Computed values

TmPO$_{4}$ (I4$_{1}$/amd, tetragonal) | BEEF-vdW | E$_{form}$: -3.05 eV per atom [measured: formation enthalpy = -1965 kJ/mol (powder, 298.15 K, oxide-melt solution calorimetry)]
MgB4 (Pnma) | revPBE | E$_{form}$: -0.14 eV per atom [measured: formation enthalpy = -73.67 kJ/mol (calorimetry)]
Th3P4-type La$_{3}$Se$_{4}$ | r²SCAN | E$_{form}$: -2.30 eV per atom [measured: formation enthalpy = -1340 kJ/mol, or -1.984 eV/atom (298 K)]
δ-NbN | SCAN | E$_{form}$: -1.11 eV per atom [measured: NbN (phase not stated): formation enthalpy = -56.2 kcal/mol, or -1.22 eV/atom (298 K)]
CsNO3 (P31) | PBE0 | E$_{form}$: -0.99 eV per atom [measured: formation enthalpy = -118.11 kcal/mol (298 K)]
Fe$_{4}$O$_{5}$ (Cmcm, orthorhombic) | GGA-PBE | E$_{form}$: -1.09 eV per atom
perovskite ZrBaS$_{3}$ | GGA-PBEsol | E$_{form}$: -1.90 eV per atom
brownmillerite Co$_{2}$Sr$_{2}$O$_{5}$ (Ima2, orthorhombic) | PBE+U | E$_{form}$: -2.05 eV per atom
vacancy-ordered double perovskite Cs$_{2}$TeBr$_{6}$ (Fm$\bar{3}$m, cubic) | B3LYP | E$_{form}$: -1.17 eV per atom
BiTeCl (P63mc) | revPBE+D3 | E$_{form}$: -0.63 eV per atom [measured: formation enthalpy = -165.2 kJ/mol (298 K, from decomposition vapour pressure data)]
pyrite-type SiAs2 (Pa-3) | BLYP | E$_{form}$: 0.24 eV per atom [measured: SiAs2 (Pbam): formation enthalpy = -11.1 kJ/mol (298 K, direct synthesis drop calorimetry)]
B2 RhGa (Pm-3m) | PET-OMat (a learned potential that was trained on PBE), at its own relaxed structure and not DFT's | E$_{form}$: -0.66 eV per atom [measured: formation enthalpy = -146.4 kJ/mol (powder, high-temperature direct synthesis calorimetry)]
rocksalt PbSe | LDA | E$_{form}$: -0.52 eV per atom [measured: formation enthalpy = -102.9 kJ/mol (298 K)]
rhombohedral BiFeO3 (R3c) | vdW-DF2 | E$_{form}$: -1.46 eV per atom
FeErO$_{3}$ orthoferrite | GGA-PBE | E$_{form}$: -2.44 eV per atom [measured: formation enthalpy = -1397 kJ/mol, or -2.896 eV/atom (compiled experimental thermochemistry)]
AlCaLiF$_{6}$ (P$\bar{3}$1c, trigonal) | vdW-DF-cx | E$_{form}$: -3.66 eV per atom